First-principles data

We ran DFT (LDA) on the (010) surface of MnP-type WP (d_slab = 9.7 Å) and found that its workfunction is 4.74 eV. We ran DFT (r2SCAN) on PtHg4Cu3 (Pmmm) and found that its N(E) within ~0.4 eV of E_F is 0.285 states/eV per atom. We ran r²SCAN-L on the (101) surface of Ir4Sc5Mg (P4/mmm) (d_slab = 12.3 Å) and found that its workfunction is 3.70 eV. When ZrSc3O6 (P21/m) is calculated with DFT (r2SCAN), the N(E) within ~0.4 eV of E_F is 0.094 states/eV per atom. When the (010) surface of Cd3Se2Te (Fdd2) (d_slab = 13.2 Å) is calculated with hybrid DFT (HSE06), the valence band maximum below the vacuum level is 6.07 eV. When a neutral vacant Ti site in ZrTiCN (R3m) (28-atom host supercell, chemical potentials taken from the elemental phases) is calculated with DFT (r2SCAN), the ΔE_f is 5.78 eV. When the (110) surface of Ti4Nb4Rh (I4/mmm) (13.6 Å film) is calculated with r²SCAN+D3(BJ), the workfunction is 4.79 eV. When the (010) surface of Rh5Cr (Cmmm) (d_slab = 22.4 Å) is calculated with DFT (r2SCAN), the surface energy γ is 2.45 J m⁻². When Heusler-type Mn3Si is calculated with DFT-PBEsol (remark: doubtful), the N(E) within ~0.4 eV of E_F is 0.956 states/eV per atom, the spin polarisation near the Fermi level is 64.94 % and the highest spin magnetic moment among all atomic sites is 2.203 Bohr magnetons. Experiment gives it an ordered moment of 1.72 μB (single crystal, for Mn, single-crystal neutron diffraction). When the (101) surface of PtIrZr4 (P4/mcc) (d_slab = 6.3 Å) is calculated with DFT (r2SCAN), the N(E) within ~0.2 eV of E_F is 1.005 states/eV per atom. When I substituting for Te in Ni5InTe (P4/mmm) (1 in 4) is calculated with OFR2, the N(E) within ~0.4 eV of E_F is 0.706 states/eV per atom. We ran PET-OMat-S (machine-learned potential) on Sn6CuAu3Pd2 (P-3m1) and found that its C44 is 31.72 GPa, its isotropic Poisson ratio (VRH) is 0.382, its longitudinal sound speed in the polycrystalline material is 3.272 km s⁻¹, its speed of sound (shear waves, polycrystal) is 1.432 km s⁻¹ and its Debye temperature derived from elastic moduli is 172.0 K.